DFT results

Calculations on orthorhombic Ag2CdGeSeS3 (Pmn2_1) with HSE06 yield a theoretical band gap of 1.49 eV. Calculations on hexagonal Ca3La2Pb3 (P6_3/mcm) with PBE yield a ρ of 5.99 g/cm^3, an energy relative to competing phases of 14 meV/atom, an E_coh of 3.45 eV per atom and an electronic DOS g(EF) of 0.22 per eV per atom. With r2SCAN+rVV10, we obtain for Tl2InGaSe4 (I-42m) an atomic volume of 26.9 Å3/atom. Calculations on monoclinic BaCoMnOSe2 (P2_1/m) with HSE06 yield a theoretical direct gap Eg^dir of 3.34 eV. With PBE, we obtain for Y(BH4)H2 (P-3) a ρ of 2.10 g/cm^3 and an E_coh of 3.32 eV per atom. Calculations on triclinic Mn3Cr2O8 (P-1) with r2SCAN yield an E_f of -2.10 eV per atom. With PBE, we obtain for CaLaCrO4 (Aem2) a net spin moment of 0.00 μB per atom. With r2SCAN, we obtain for monoclinic Pb2PdGe2O7 (C2/c) an atomic volume of 15.6 Å3/atom. With r2SCAN+U, we obtain for orthorhombic Fe2F7 (Imma) a theoretical direct gap Eg^dir of 1.75 eV. Calculations on monoclinic Cd2P3I (C2/c) with r2SCAN+rVV10 yield an atomic volume of 23.8 Å3/atom. When Cd2P3I (Cc) is measured, the volume is 23.74 Å³/atom (diffraction). With HSE06, we obtain for orthorhombic Rb2CuVSe4 (Fddd) a theoretical direct gap Eg^dir of 2.19 eV. With PBE, we obtain for tetragonal Cr4Rh3Ge (P4/mmm) a net spin moment of 0.00 μB per atom. With r2SCAN, we obtain for rhombohedral Sr4Ni2O3(AsO4)2 (R-3m) an atomic volume of 13.2 Å3/atom. Calculations on BaYCuSe3 (Cmcm) with PBE yield an E_f of -1.61 eV per atom. Calculations on tetragonal Sr3Fe2O5Br2 (I4/mmm) with r2SCAN yield an atomic volume of 17.0 Å3/atom. In experiments on it, the volume is 16.56 Å³/atom (diffraction). With PBE, we obtain for Os3Al3Si4 (Im-3m) a ρ of 7.91 g/cm^3, an energy relative to competing phases of 161 meV/atom, an E_coh of 5.65 eV per atom and an electronic DOS g(EF) of 0.38 per eV per atom.